Computed values

tetragonal Ti₅Te₄ (space group I4/m) by MACE-MPA-0 (machine-learned potential) -> V/N 21.8 Å3/atom; vs lab value: volume 21.65 Å³/atom (diffraction)